Simulation summary

[HSE06] B1 lithium bromide: theoretical least direct gap = 6.20 eV; vs expt.: band gap 7.6 eV (NaCl structure)
[r²SCANh] calcium diiodide [P-3m1]: theoretical least direct gap = 5.46 eV
[PBEsol, harmonic, on the crystal relaxed again in that] zinc-blende boron monoarsenide: highest phonon at Γ with LO-TO splitting = 694 cm⁻¹, TO phonon at Γ = 690 cm⁻¹; vs expt.: zone-centre LO phonon 714 cm⁻¹ (zinc blende, Raman scattering), zone-centre TO phonon 695 cm⁻¹ (zinc blende, Raman scattering)
[rVV10] beta-B2HfO5: volume = 8.8 Å³/atom
[mTASK] caesium silver bismuth bromide [Fm-3m], at the r2SCAN+rVV10 geometry: theoretical band gap = 2.26 eV; vs expt.: band gap 2.19 eV (double perovskite, earlier high-pressure experiment)
[r2SCAN] gamma-trigermanium tetranitride: isotropic shear modulus = 179 GPa, isotropic Young's modulus = 432 GPa, isotropic Poisson's ratio = 0.204, elastic constant C11 = 398 GPa, elastic constant C12 = 166 GPa, elastic constant C13 = 166 GPa; vs expt.: shear modulus 188 GPa (laser ultrasonics)
[revTPSS] Ce3Pd3Bi4 [I-43d]: theoretical least direct gap = 0.29 eV
[r²SCAN+rVV10] P2S6Sn [R3]: energy of formation = -0.37 eV/atom
[vdW-DF2] alpha-germanium(II) sulfide: energy of formation = -0.41 eV/atom; vs expt.: formation enthalpy -69 kJ/mol, or -0.358 eV/atom (orthorhombic)
[LDA] Cr2GeC MAX phase [P63/mmc]: bulk modulus = 235 GPa; vs expt.: bulk modulus 182 GPa (MAX phase)
[revPBE] epsilon-tellurium(IV) iodide (remark: it relaxed far from the starting structure): energy of formation = -0.14 eV/atom; vs expt.: TeI4 (phase not stated): formation enthalpy -45.18 kJ/mol (298.15 K, vapour pressure)
[r²SCAN+D4] molybdenum(III) sulfide [P2_1/m]: net moment = 0.03 μB/atom
[vdW-DF3-opt2] 3R-zirconium(II) chloride: lattice constant a = 3.378 Å, lattice constant c = 19.218 Å; vs expt.: a = 3.38 Å (3-layer polytype)
[PBE0] beta-beryllium diiodide (remark: it relaxed far from the starting structure): lattice constant a = 13.077 Å, lattice constant c = 21.115 Å; vs expt.: a = 12.19, c = 21.325 Å (diffraction)
[BEEF-vdW] Fe3Si [Fm-3m]: isotropic shear modulus = 84.4 GPa, isotropic Young's modulus = 222 GPa, isotropic Poisson's ratio = 0.317, elastic constant C11 = 254 GPa, elastic constant C12 = 178 GPa, elastic constant C13 = 178 GPa; vs expt.: shear modulus 88 GPa (experimental value quoted from Rausch and Kayser), Young's modulus 203.07 GPa, C11 232 GPa (single crystal, 293 K, ultrasonic), C12 156 GPa (single crystal, 293 K, ultrasonic)
[r²SCAN0] K2Sn2S5 (potassium tin sulfide) [C2/c]: theoretical least direct gap = 3.62 eV
[PBEsol] GdVO4 [I41/amd]: theoretical least direct gap = 2.98 eV
[G0W0@r²SCAN, plus r²SCAN's shift by spin-orbit coupling] paraelectric antimony sulphoiodide [Pnma], at the r2SCAN+rVV10 geometry: theoretical band gap = 2.27 eV; vs expt.: optical gap 1.95 eV (paraelectric, 300 K, optical absorption edge)
[B3LYP] RbTbSe2 (rubidium terbium selenide) [R-3m]: lattice constant a = 4.307 Å, lattice constant c = 24.125 Å; vs expt.: a = 4.22, c = 23.631 Å (153 K, diffraction)
[r²SCAN, Reuss's bound at 300 K] elemental silicon: bulk modulus = 95 GPa; vs expt.: bulk modulus 99 GPa (diamond)
[r²SCAN+rVV10] spinel zinc iron oxide: energy of formation = -1.68 eV/atom; vs expt.: formation enthalpy -1.7457 eV/atom (298 K)
[B3LYP] LuCo3B2 (lutetium cobalt boride) [P6/mmm]: volume = 10.8 Å³/atom; vs expt.: volume 10.77 Å³/atom (diffraction)
[vdW-DF2] orthorhombic neodymium ferrite (remark: 4f moments left out): spin moment of Fe = 3.56 μB; vs expt.: ordered moment 4.57 μB (orthorhombic perovskite, powder, for Fe, neutron diffraction)
[r2SCAN] grossular (Al2Ca3O12Si3): energy of formation = -3.31 eV/atom; vs expt.: formation enthalpy -6636.5 kJ/mol (grossular, 298 K, derived from experimental results)